EAM (force field) predicts that Fe2Co3PtNi2 (Fmm2) has an incompressibility of 188 GPa. PET-MAD-S 1.6 (machine-learned potential) predicts that γ-tin(II) fluoride (P4_12_12, #92) has a mean atomic volume of 18.0 Å³ per atom. Experimentally, SnF2 (P212121) has a volume of 18.11 Å³/atom (diffraction).